Simulation summary

With hybrid DFT (HSE06), we obtain for ordered Sc₀.₅Al₀.₅N (R3̄m) a calculated smallest direct gap of 3.945 eV. Calculations on NaCl-type LaN with DFT (PBEsol) yield a volume of 18.1 Å³ per atom. Experimentally, LaN (Fm-3m) has a volume of 18.50 Å³/atom (diffraction). Calculations on NbP (I41md) (-2% biaxial strain in the (110) plane) with PBE0 yield a calculated band gap of 0.00 eV. Experimentally, unstrained NbP (I41md) has a band gap of 0 eV (a metal, no gap). Calculations on Hf₃SnSe₈ (P3̄m1) ((0001) biaxial strain, ε = +1.6%) with PBE+D3(BJ) yield a lattice constant a of 7.656 Å, a lattice constant c of 5.993 Å, a density of 7.019 g/cm³, a mean distance to the nearest neighbour of 2.691 Å, a shortest distance from Se to its first shell of neighbours of 2.682 Å and a longest distance from Se to its first shell of neighbours of 2.747 Å. With DFT (PBEsol), we obtain for LiGaVS4 (Imma) (+1% biaxial strain in the (100) plane) a net magnetic moment of 0.14 μB per atom. With DFT (PBEsol), we obtain for RuCuAl12 (Amm2) a longest distance from Ru to its first shell of neighbours of 2.642 Å. Calculations on Cs₃Ag₂Cl₅ (P4/mmm) with DFT (PBE) yield a calculated band gap of 2.38 eV. With HSE06@PBE, we obtain for MgZnSiO4 (I212121) a calculated band gap of 5.31 eV. With SCAN, we obtain for rock-salt YN a calculated band gap of 0.59 eV. Measurements on YN (Fm-3m) find a band gap of 1.5 eV. With DFT (PBE), we obtain for BaSrRu2O6 (P4/mmm) (-4.5% biaxial strain in the (001) plane) a strain normal to the (001) plane of 5.697 %. Calculations on RuNbN2 (P2/m) with DFT (LDA) yield a density of states within about 0.4 eV of the Fermi level of 0.410 states/eV per atom. With GW (G₀W₀@PBEsol), we obtain for Li₂SnN₂ (P3̄m1) (shear strain of +2.25% between the [0001] and [11̄00] directions) a calculated band gap of 2.98 eV. With GLLB-SC, we obtain for HfSiO4 (P-421m) (at 5 GPa) a hole mass (harmonic mean over directions) of 1.876 m_e. Calculations on ordered AlP₀.₅As₀.₅ (F4̄3m) with PET-MAD-S 1.6 (machine-learned potential) yield a formation energy of -0.67 eV per atom. With PBE+D3(BJ), we obtain for ordered SnS₀.₇₅Se₀.₇₅Te₀.₅ (Pm) (in the Pt₄S₃Se₃Te₂ lattice) a density of states within about 0.4 eV of the Fermi level of 0.288 states/eV per atom. Calculations on ordered Sn₀.₂Si₀.₈C (R3m) with PET-OMAD-S (machine-learned potential) yield a volume of 11.4 Å³ per atom. Calculations on Sr₂H₂ClBr (P4mm) (+0.8% [100] uniaxial strain) with DFT (PBEsol) yield a lattice constant c of 7.041 Å, a density of 4.049 g/cm³, a mean distance to the nearest neighbour of 2.681 Å, a shortest distance from H to its first shell of neighbours of 2.457 Å and a longest distance from H to its first shell of neighbours of 2.493 Å. With PET-OMat-S (machine-learned potential), we obtain for ordered AgMg₀.₅Hg₀.₅AsS₃ (P1) a lowest optical phonon at the zone centre (negative if imaginary) of 27.50 cm⁻¹. With DFT (PBEsol), we obtain for a 2D sheet of CdMnCl₄ (+2% in-plane uniaxial strain perpendicular to the shortest lattice vector, other dimensions fixed) a mean electron effective mass of 0.94 electron masses. Calculations on L12 Ni₃Fe (Pm3̄m) (+3% (001) biaxial strain, out-of-plane dimension fixed) with LAK (remark: doubtful) yield a mean Fermi velocity of 3.862 10⁵ m/s. With DFT (PBE), we obtain for ZrVSiGe (Pmm2) a formation energy of -0.37 eV per atom. Calculations on Pb2ZrSnO6 (P4/mmm) with DFT (PBE) yield a density of 8.323 g/cm³, a mean distance to the nearest neighbour of 2.237 Å, a lattice constant a of 4.172 Å, a lattice constant c of 8.257 Å and a mean distance from the Pb site to its 12 nearest neighbours of 2.940 Å. With DFT (PBE), we obtain for Hf₃SiO₈ (C2/m) a shortest distance from O to its first shell of neighbours of 1.828 Å and a longest distance from O to its first shell of neighbours of 2.111 Å. Calculations on corundum-type Ga₂O₃ (+1.2% [112̄0] uniaxial strain) with PET-OMAD-S (machine-learned potential) yield an energy relative to the unstrained cell of 1.189 meV/atom and a uniaxial stress, positive in tension of 3.274 GPa. Calculations on ordered Hf₀.₇₅Ti₀.₂₅N (Pmm2) (-0.75% [001] uniaxial strain) with DFT (PBE) yield a volume of 11.2 Å³ per atom. Calculations on Rb₅PCl₂ (P4/mmm) with PBE+D3(BJ) yield a hole mass (harmonic mean over directions) of 1.969 m_e. Calculations on WMoNi₃Al₇ (P312) with MACE-MPA-0 (machine-learned potential) yield a shear modulus (Hill average) of 55.43 GPa, a Young's modulus (Hill average) of 146.2 GPa, an elastic constant C11 of 180.7 GPa, an elastic constant C12 of 107.1 GPa, an elastic constant C13 of 92.80 GPa and an elastic constant C33 of 281.6 GPa. With WC, we obtain for CoCu₂Ga (P4mm) a density of states within about 0.2 eV of the Fermi level of 0.524 states/eV per atom, a mean Fermi velocity of 3.811 10⁵ m/s, a spin polarisation near the Fermi level of 11.51 % and a largest spin moment on one atom of 0.295 μB. With rev-vdW-DF2, we obtain for PbSc4Te7 (P-3m1) a mean electron effective mass of 0.75 electron masses. With DFT (PBE), we obtain for ZrSi₂O₆ (C222) ((010) biaxial strain, ε = +3%) an energy relative to the unstrained cell of 13.23 meV/atom and a mean in-plane stress, positive in tension of 4.134 GPa. Calculations on wurtzite AlP (P63mc) (+1% biaxial strain in the (0001) plane) with DFT (r2SCAN) yield a volume of 20.8 Å³ per atom. With DFT (PBEsol), we obtain for ordered Hg₀.₅Cd₀.₅S₀.₅Se₀.₅ (Pmm2) a lattice constant a of 4.235 Å, a lattice constant b of 4.241 Å, a lattice constant c of 5.980 Å, a density of 6.556 g/cm³ and a mean distance to the nearest neighbour of 2.567 Å.